Simulation summary

1. NiAs-type PbPt: r2SCAN average volume per atom 22.4 Å3/atom; vs experiment: volume = 21.49 Å³/atom (diffraction)